Calculated properties

## Ir1 Pt5 (C2/m, No. 12), P = 12 GPa
LDA results
theoretical E$_{gap}$: 0.00 eV

## rutile nickel fluoride (P4$_{2}$/mnm, No. 136)
PBEsol+U results
remark: not the ground state
net magnetic moment μ: 0.67 μB/atom

## Ag1 Se1 Te1 Y1 (R$\bar{3}$m, No. 166)
GGA-PBEsol results
average volume per atom: 26.1 Å3/atom

## post-perovskite MgGeO3 (Cmcm), -1% biaxial strain in the (001) plane
optB88-vdW results
theoretical E$_{gap}$: 2.96 eV
lab value: unstrained MgGeO3 (Pbca): optical gap = 5.68 eV (polycrystal, 295 K, diffuse reflectance)

## S1 Se1 Zn2 (Cm, No. 8), +1% strain applied along the [100] axis
MACE-MPA-0 (machine-learned potential) results
strain-induced change in total energy: 0.564 meV per atom
uniaxial normal stress (compression negative): 0.821 GPa

## Cd3 Mg1 S2 Se2 (R3m, No. 160)
SCAN+rVV10 results
m$_{e}$*: 0.15 m_e

## As2 B1 Ga2 N1 (P3m1, No. 156)
HSE06 results
theoretical E$_{gap}$: 0.00 eV

## Cs2 O6 Rb1 Rh1 (Fm$\bar{3}$m, No. 225), +1% (001) biaxial strain
SevenNet-0 (machine-learned potential) results
strain-induced change in total energy: 0.611 meV per atom
⟨σ$_{∥}$⟩ (tension positive): 0.446 GPa

## Tl1 Y3 (Pm$\bar{3}$m, No. 221), +1.5% (111) biaxial strain, out-of-plane dimension fixed
GGA-PBEsol results
D(E) averaged from about 0.2 eV below to about 0.2 eV above E$_{F}$: 1.466 states/eV per atom
avg. Fermi velocity v$_{F}$: 2.312 10⁵ m/s
strain-induced change in total energy: 4.857 meV per atom
⟨σ$_{∥}$⟩ (tension positive): 1.737 GPa

## C4 Cu2 K1 Rb1 (P$\bar{4}$m2, No. 115), P = 2 GPa
HSE06 results
remark: doubtful
hole conductivity effective mass (directional harmonic mean): 1.225 m_e

## Au1 Ba1 Sn3 (I4mm, No. 107)
revTPSS results
theoretical E$_{gap}$: 0.00 eV

## TiCr2S6 (C2/m), -1.5% uniaxial strain along [010]
PBEsol+DMFT results
long-time d-shell moment in the paramagnet (maximum over sites): 2.492 Bohr magnetons
maximum short-time (τ = 0) d-shell moment: 2.907 Bohr magnetons